Calculated properties

* Th$_2$N$_2$S (P$\bar{3}$m1), temperature: 300, mass of: Th, mass: 91.2: Boltzmann equation in r²SCAN+rVV10, with Th's mass set to 91.2 share of the lattice thermal conductivity that is tunnelling between modes at 300 K by the Boltzmann equation in r2SCAN, with one element's mass changed 0.47 %, share of the heat-carrying phonons' scattering that is by four-phonon collisions at 300 K by the Boltzmann equation in r2SCAN, with one element's mass changed 3.3 %, free path beyond which half of the heat is carried at 300 K by the Boltzmann equation in r2SCAN, with one element's mass changed 61.1 nm, lattice thermal conductivity along a at 300 K by the Boltzmann equation in r2SCAN, with one element's mass changed 23.09 W/(m K), lattice thermal conductivity along b at 300 K by the Boltzmann equation in r2SCAN, with one element's mass changed 23.09 W/(m K), lattice thermal conductivity along c at 300 K by the Boltzmann equation in r2SCAN, with one element's mass changed 11.66 W/(m K)
* Ca$_3$Se$_2$S (Cc), temperature: 300: HSE06 lattice thermal conductivity along c at 300 K by the Boltzmann equation in HSE06 4.13 W/(m K)
* TlPdF$_6$ (P$\bar{1}$): r²SCAN+rVV10 net moment 0.00 μB per atom
* NiRh$_3$O$_6$ (P2/m): r²SCAN energy of formation -0.91 eV per atom
* Ta3SiN4 (Pm-3m): r²SCAN shear modulus 91 GPa, Young's modulus 247 GPa
* BaMg$_2$Ge$_2$ (I4/mmm): r²SCAN resistivity at 300 K 64.6 μΩ cm
* ordered CuGa$_{0.5}$Al$_{0.5}$Te$_2$ (I$\bar{4}$): HSE06+D3 net moment 0.00 μB per atom
* Ca$_4$In$_2$N (I4$_1$/amd): r²SCAN, from the Fermi surface mean plasma frequency 2.55 eV
* Sr3In2P4 (Pnnm): r²SCAN+rVV10 density 4.27 g/cm³, energy above competing phases -12 meV/atom, cohesive energy 3.84 eV/atom [lab value: density 4.28 g/cm³ (orthorhombic, X-ray density)]
* (120) Cu$_2$CdGeSe$_2$S$_2$ surface (Pmn2$_1$): r²SCAN surface energy 0.26 J/m²
* α-potassium nitrate (Pnma): r²SCAN+rVV10 density 2.26 g/cm³, energy above competing phases 7 meV/atom, cohesive energy 3.96 eV/atom [lab value: density 2.11 g/cm³ (α, 289 K), cohesive energy 1804.1 kJ/mol (298 K)]
* Rh$_2$As (Fm$\bar{3}$m): GGA-PBEsol calculated band gap 0.00 eV
* half-Heusler LiZnAs (F-43m): r²SCAN, static, by perturbation theory largest static d for like polarisations 119.79 pm/V, powder-averaged static d 87.68 pm/V
* AsSe$_2$ (C2): r²SCAN's bands fitted to HSE06's (with spin-orbit coupling) band gap of the bands used, in HSE06 with spin-orbit coupling 1.72 eV
* A15 Ti$_3$Pt: r²SCAN width of the hyperbolic range of photon energy 0.00 eV, chroma C* 12, lightness L* 83, redness a* -2, yellowness b* 11, least plasma energy over polarisations 3.08 eV
* Zr$_2$CSb (P6$_3$/mmc): the bands' velocities (r²SCAN, with PBEsol's spin-orbit correction) plasma energy in r2SCAN 4.79 eV
* SrS (Pm-3m): r²SCAN volume 24.4 Å³ per atom [lab value: SrS (Fm-3m): volume 27.26 Å³/atom (diffraction)]
* ZnInAlTe$_4$ (I$\bar{4}$): r²SCAN calculated band gap 1.55 eV
* Ti$_4$SiN$_2$ (Cmcm): PBEsol with the coupling to phonons Sommerfeld coefficient γ 11.29 mJ/(mol K²)
* Er$_4$O$_4$S$_3$ (Amm2), temperature: 300, mass of: O, mass: 32.0: Boltzmann equation in r²SCAN, with O's mass set to 32 mean lattice thermal conductivity at 300 K by the Boltzmann equation in r2SCAN, with one element's mass changed 6.26 W/(m K), lattice thermal conductivity in its best direction at 300 K by the Boltzmann equation in r2SCAN, with one element's mass changed 8.51 W/(m K), lattice thermal conductivity in its worst direction at 300 K by the Boltzmann equation in r2SCAN, with one element's mass changed 3.25 W/(m K), ratio of the best direction's lattice thermal conductivity to the worst's at 300 K by the Boltzmann equation in r2SCAN, with one element's mass changed 2.62, mean lattice thermal conductivity with one isotope of each element at 300 K by the Boltzmann equation in r2SCAN, with one element's mass changed 6.29 W/(m K), mean width of the phonons, as a share of their frequency, at 300 K by the Boltzmann equation in r2SCAN, with one element's mass changed 1.55 %
* Al2CS (Pna21): r²SCAN+rVV10 shear modulus 73 GPa, Young's modulus 183 GPa
* ordered CdSe$_{0.5}$S$_{0.5}$ (I$\bar{4}$2d), temperature: 300: Boltzmann equation in r²SCAN mean lattice thermal conductivity at 300 K by the Boltzmann equation in r2SCAN 7.74 W/(m K), lattice thermal conductivity in r2SCAN at 300 K in the worst direction 7.73 W/(m K), ratio of the lattice thermal conductivity in r2SCAN at 300 K in the best direction to that in the worst 1, mean width of the phonons, as a share of their frequency, in r2SCAN at 300 K 2.2 %, share of the lattice thermal conductivity that is tunnelling between modes at 300 K by the Boltzmann equation in r2SCAN 1.68 %
* CaAu$_4$Ge$_2$ (Cmmm): r²SCAN spin polarisation of the current, negative for the minority spin 0.00 %, lowest plasma frequency of any direction 5.58 eV, highest plasma frequency of any direction 6.36 eV, resistivity times mean free path 12.5 10⁻¹⁶ Ω m², resistivity times mean free path, along the best axis 11.8 10⁻¹⁶ Ω m², resistivity times mean free path, along the worst axis 14.1 10⁻¹⁶ Ω m²
* Cu$_2$HgGeSe$_2$S$_2$ (C2), temperature: 300, mass of: Hg, mass: 112.4: Boltzmann equation in r²SCAN, with Hg's mass set to 112.4 (remark: without scattering by electrons) mean lattice thermal conductivity at 300 K by the Boltzmann equation in r2SCAN, with one element's mass changed 1.88 W/(m K), lattice thermal conductivity in its best direction at 300 K by the Boltzmann equation in r2SCAN, with one element's mass changed 2.19 W/(m K), lattice thermal conductivity in its worst direction at 300 K by the Boltzmann equation in r2SCAN, with one element's mass changed 1.66 W/(m K), ratio of the best direction's lattice thermal conductivity to the worst's at 300 K by the Boltzmann equation in r2SCAN, with one element's mass changed 1.32, mean lattice thermal conductivity with one isotope of each element at 300 K by the Boltzmann equation in r2SCAN, with one element's mass changed 1.89 W/(m K), lattice thermal conductivity along a at 300 K by the Boltzmann equation in r2SCAN, with one element's mass changed 1.81 W/(m K)